Calculated properties

Formula & Space group & System & Method & Remark & Result & experiment \\
\hline
rock salt YSe & - & - & GGA-PBEsol & - & density of states within about 0.2 eV of the Fermi energy 0.490 states/eV per atom; average band velocity magnitude at E_F 8.539 10⁵ m/s; free-carrier plasma energy averaged over all directions 6.534 eV; ⟨ρλ⟩ (orientational average) 10.39 10⁻¹⁶ Ω m² & - \\
hcp Zn & - & at a pressure of 15 GPa & DFT-LDA & - & density of states within about 0.2 eV of the Fermi energy 0.174 states/eV per atom; average band velocity magnitude at E_F 14.03 10⁵ m/s & - \\
Mo & Im-3m, #229 & [110]–[001] shear strain: +3% & r2SCAN meta-GGA & - & density of states within about 0.2 eV of the Fermi energy 0.561 states/eV per atom; average band velocity magnitude at E_F 8.436 10⁵ m/s; free-carrier plasma energy averaged over all directions 8.728 eV; ⟨ρλ⟩ (orientational average) 6.156 10⁻¹⁶ Ω m²; energy difference ΔE with respect to the unstrained lattice 4.852 meV per atom; τ 3.114 GPa & Mo (Im-3m): product of resistivity and mean free path 7.7 10⁻¹⁶ Ω m² (film, 295 K, by Fuchs' model, Fuchs-Sondheimer fit of resistivity against thickness); unstrained Mo (Im-3m): plasma energy 7.2 eV (295 K, Drude fit) \\
AgAl₄ intermetallic & I4/mmm, #139 & in the CuAl₄ lattice & GGA-PBEsol & - & density of states within about 0.2 eV of the Fermi energy 0.308 states/eV per atom; free-carrier plasma energy averaged over all directions 8.854 eV; ab-plane unscreened plasma frequency 9.597 eV; ⟨ρλ⟩ (orientational average) 7.607 10⁻¹⁶ Ω m²; ab-plane ρ × λ 6.700 10⁻¹⁶ Ω m² & - \\
hexagonal ReB₂ & - & +1% [0001] uniaxial strain & GGA-PBEsol & - & density of states within about 0.2 eV of the Fermi energy 0.219 states/eV per atom; free-carrier plasma energy averaged over all directions 6.135 eV; ab-plane unscreened plasma frequency 4.547 eV; intraband plasma energy for polarisation parallel to the c axis 8.459 eV; ⟨ρλ⟩ (orientational average) 10.73 10⁻¹⁶ Ω m²; ab-plane ρ × λ 17.12 10⁻¹⁶ Ω m² & - \\
calcium zinc antimonide CaZn₂Sb₂ & P-3m1, #164 & (0001) plane strained biaxially by +2% & r2SCAN+SOC & doubtful & density of states within about 0.2 eV of the Fermi energy 0.032 states/eV per atom & - \\
B2 RhAl & Pm-3m & at 6 GPa & r2SCAN meta-GGA & - & density of states within about 0.2 eV of the Fermi energy 0.226 states/eV per atom; average band velocity magnitude at E_F 6.343 10⁵ m/s; free-carrier plasma energy averaged over all directions 5.040 eV; ⟨ρλ⟩ (orientational average) 17.28 10⁻¹⁶ Ω m² & - \\
hcp La & P6₃/mmc, #194 & (10-10) plane strained biaxially by -2.25% & r2SCAN meta-GGA & - & density of states within about 0.2 eV of the Fermi energy 1.692 states/eV per atom; free-carrier plasma energy averaged over all directions 4.950 eV; ⟨ρλ⟩ (orientational average) 9.723 10⁻¹⁶ Ω m²; energy difference ΔE with respect to the unstrained lattice 6.160 meV per atom; avg. in-plane stress (+ = tension) -1.227 GPa & - \\
B2 RuZr & - & - & r2SCAN meta-GGA & - & density of states within about 0.2 eV of the Fermi energy 0.258 states/eV per atom; average band velocity magnitude at E_F 7.454 10⁵ m/s; free-carrier plasma energy averaged over all directions 4.758 eV; ⟨ρλ⟩ (orientational average) 17.57 10⁻¹⁶ Ω m² & - \\
Ru₃Pt intermetallic & P-6m2, #187 & - & GGA-PBE & - & density of states within about 0.2 eV of the Fermi energy 0.805 states/eV per atom; average band velocity magnitude at E_F 5.051 10⁵ m/s & - \\
lanthanum boride LaB₆ & Pm-3m, #221 & at a pressure of 5 GPa & PW91 & - & density of states within about 0.2 eV of the Fermi energy 0.127 states/eV per atom & - \\
LaIn₃ intermetallic & Pm-3m, #221 & - & GGA-PBEsol & - & density of states within about 0.2 eV of the Fermi energy 0.491 states/eV per atom; Hill-averaged shear modulus G_H 33.21 GPa; isotropic Young's modulus in the Voigt–Reuss–Hill (VRH) scheme 83.87 GPa; single-crystal elastic constant C11 97.75 GPa; single-crystal elastic constant C12 39.52 GPa; single-crystal elastic constant C44 36.26 GPa & - \\
Sc2Ge & P63/mmc & - & vdW-DF-cx & - & density of states within about 0.2 eV of the Fermi energy 1.333 states/eV per atom & - \\
AlB2-type ZrB₂ & - & - & optB86b-vdW & - & density of states within about 0.2 eV of the Fermi energy 0.104 states/eV per atom & - \\
rutile IrO₂ & - & - & DFT-LDA & - & density of states within about 0.2 eV of the Fermi energy 0.449 states/eV per atom & - \\
NiCu3 & Pm-3m & - & GGA-PBEsol & - & density of states within about 0.2 eV of the Fermi energy 0.549 states/eV per atom; Hill-averaged shear modulus G_H 61.68 GPa; isotropic Young's modulus in the Voigt–Reuss–Hill (VRH) scheme 166.8 GPa; single-crystal elastic constant C11 228.7 GPa; single-crystal elastic constant C12 167.6 GPa; single-crystal elastic constant C44 98.41 GPa & - \\